First-principles data

## Ir₁₀Au₂₂Be₁₅ (space group I4/mmm)
r²SCAN results
volume per atom: 13.7 Å3/atom

## K₄MgWN₄ (space group I222)
r²SCAN results
volume per atom: 18.6 Å3/atom

## V₁₇S₃₂ (space group P1)
r²SCAN results
volume per atom: 18.2 Å3/atom

## MgNiZrTi₃O₁₀ (space group P-1)
HSE results
volume per atom: 10.8 Å3/atom

## quadruple perovskite CeCu₃Mn₄O₁₂
r²SCAN results
volume per atom: 9.7 Å3/atom

## Sr3(AsO4)2 (space group R-3m)
r²SCAN results
volume per atom: 13.9 Å3/atom

## MgNi₄As₂ (space group P4₂/mnm)
r²SCAN results
volume per atom: 13.3 Å3/atom

## elpasolite Cs₂NaLaI₆
HSE results
volume per atom: 49.9 Å3/atom

## RbVN₂ (space group Cmce)
r2SCAN+rVV10 results
volume per atom: 18.1 Å3/atom

## Hf4C3Bi2 (space group R-3m)
r²SCAN results
volume per atom: 18.3 Å3/atom

## Ag16MnAl7SiB7O32 (space group P1)
r²SCAN results
volume per atom: 11.2 Å3/atom

## A15 niobium-germanium
BEEF-vdW results
volume per atom: 17.2 Å3/atom
expt.: volume = 17.25 Å³/atom (diffraction)

## Pd₆B (space group C2/c)
r²SCAN results
volume per atom: 14.0 Å3/atom

## Rb₂OsO₅ (space group Pnma)
r²SCAN results
volume per atom: 18.3 Å3/atom

## Zn₁₆Sn₁₆O₄₇S (space group P1)
r2SCANh results
volume per atom: 11.3 Å3/atom

## Rh₅IrAs₃ (space group Amm2)
r²SCAN results
volume per atom: 14.7 Å3/atom

## RbMgCl3 (space group Pm-3m)
r2SCAN+rVV10 results
volume per atom: 24.5 Å3/atom
expt.: RbMgCl3 (P63/mmc): volume = 25.54 Å³/atom (diffraction)

## Li17MnHfTa17O36 (space group Cm)
r²SCAN results
volume per atom: 9.6 Å3/atom

## cubic NaWO₃
GGA-PBEsol results
volume per atom: 11.6 Å3/atom
expt.: volume = 11.41 Å³/atom (diffraction)

## CdS₂ in the pyrite structure
DFT-LDA results
volume per atom: 20.0 Å3/atom

## BaPtO2 (space group Pnma)
r²SCAN results
volume per atom: 19.4 Å3/atom

## B13C3N12 (space group P-3m1)
r²SCAN results
volume per atom: 9.4 Å3/atom

## Cu₄Mg₃TeO₈ (space group R-3m)
r2SCAN+rVV10 results
volume per atom: 11.6 Å3/atom

## Ga₂P₂HCl (space group P2₁/m)
r2SCAN+rVV10 results
volume per atom: 20.0 Å3/atom

## Na₈Mg₉Al₆SiP₁₆ (space group P1)
HSEsol results
volume per atom: 20.5 Å3/atom

## alpha-gallium germanium telluride
r2SCAN+rVV10 results
volume per atom: 27.7 Å3/atom

## LiCu₄O₅ (space group I4/m), spin polarisation off
r²SCAN results
volume per atom: 10.0 Å3/atom

## α-silver metavanadate
r²SCAN results
volume per atom: 14.4 Å3/atom
expt.: volume = 14.08 Å³/atom (diffraction)

## MgNi8Zn10Ga2Ge3 (space group Cm)
r2SCAN+rVV10 results
volume per atom: 13.0 Å3/atom

## Tl2Ni2O7 (space group Fd-3m)
r²SCAN results
volume per atom: 10.7 Å3/atom

## Cs₂ZnZrSe₄ (space group Fddd)
r²SCAN results
volume per atom: 51.6 Å3/atom

## BaB₂S (space group P4/nmm)
r2SCAN+rVV10 results
volume per atom: 19.1 Å3/atom